Simulation summary

Crystal & Space group & measured & Method & Average volume per atom [A^3/atom] \\
\hline
rocksalt CaSe & - & - & HSE06 hybrid DFT & 26.3 \\
WTeO5 & P2/c & - & r2SCAN+rVV10 & 14.2 \\
ThSiTe & P4/nmm & - & r2SCAN meta-GGA & 27.1 \\
KNa2BP2 & P21/c & - & r2SCAN+rVV10 & 24.4 \\
CsAgF4 & I4/mcm & - & r2SCAN+rVV10 & 19.5 \\
Hf2Zr3Sb3Se & P63/mcm & - & r2SCAN meta-GGA & 21.2 \\
Li3SiO3F & Cmc21 & - & r2SCAN meta-GGA & 9.8 \\
La2CoBe3 & Pmm2 & - & r2SCAN+rVV10 & 18.8 \\
K2BeTiO4 & I-4 & - & r2SCAN meta-GGA & 14.0 \\
Hf3HgB4 & P-6m2 & - & r2SCAN meta-GGA & 12.8 \\
LiPmCu2As2 & P-3m1 & - & r2SCAN meta-GGA & 16.9 \\
La3Sb5O12 & I-43m & - & r2SCAN meta-GGA & 17.5 \\
KSn2 & Imma & - & r2SCAN meta-GGA & 32.8 \\
Rb2Pd3Se4 & Fmmm & - & r2SCAN+rVV10 & 26.3 \\
LiBiSb2 & P4/mmm & - & DFT (PBEsol) & 26.0 \\
NbSe & P-6m2 & - & r2SCAN+rVV10 & 17.7 \\
cubic SrVO3 & Pm-3m & volume = 11.35 Å³/atom (diffraction) & r2SCAN meta-GGA & 11.3 \\
LiPN2 & I-42d & volume = 9.31 Å³/atom (diffraction) & r2SCAN+rVV10 & 9.2 \\
NaNH2 & Pmmn & NaNH2 (Fddd): volume = 11.79 Å³/atom (diffraction) & r2SCAN+D3 & 10.4 \\
PtAsS & P-6m2 & - & r2SCAN meta-GGA & 37.0 \\
RbHS & P4/nmm & - & r2SCAN meta-GGA & 23.7 \\
HfBeAs2 & P3m1 & - & r2SCAN meta-GGA & 18.9 \\
rutile NbO2 & P42/mnm & NbO2 (I41/a): volume = 11.59 Å³/atom (diffraction) & r2SCAN meta-GGA & 11.8 \\
PdGe & P213 & PdGe (Pnma): volume = 15.75 Å³/atom (diffraction) & r2SCAN meta-GGA & 15.7 \\